DFT results

Within GGA-PBEsol, NaI in Fm-3m (+1.6% biaxial strain in the (110) plane) is found to have a lowest optical-branch frequency at the BZ center (negative for an imaginary mode) of 102.5 cm⁻¹, an orientationally averaged electronic relative permittivity ε_r,∞ of 3.450 and a direction-averaged n(0) of 1.857. Experimentally, unstrained NaI (Fm-3m) has an electronic permittivity of 2.93 and a refractive index of 1.774 (powder, at 589 nm, grain immersion in white light). Within GGA-PBE, Yb2SO in P4/mmm (+2% biaxial strain in the (001) plane, other dimensions held) (remark: doubtful) is found to have a calculated band gap of 0.00 eV. CdI2 (cadmium diiodide) in R-3m, rhombohedral was studied in HSE06@PBE, where its calculated lowest direct band-gap energy E_dir equals 2.961 eV. In experiments on CdI2 (P63mc), the smallest direct gap is 3.8 eV (at an unstated temperature, by optical reflectivity, on a single crystal). wurtzite AlP in P63mc was studied in GFN1-xTB (tight binding), where its mean atomic volume equals 21.5 Å³/atom.